First-principles data

Within HSE06+D3, η′-Cu<sub>6</sub>Sn<sub>5</sub> is found to have a C<sub>33</sub> of 172 GPa, a C<sub>44</sub> of 48.9 GPa and a C<sub>66</sub> of 57.6 GPa.
Within rev-vdW-DF2, barite (barium sulfate) is found to have a calculated band gap of 6.15 eV.
Within r²SCAN0, HgCr2Se4 [Fd-3m] is found to have an E<sub>form</sub> of -0.84 eV atom⁻¹.
α-As2Te3 [C2/m] was studied in BLYP (remark: it relaxed far from the starting structure), where its cell volume per atom equals 65.6 Å^3/atom. Experimentally, As2Te3 (C2/m) has a volume of 28.25 Å³/atom (diffraction).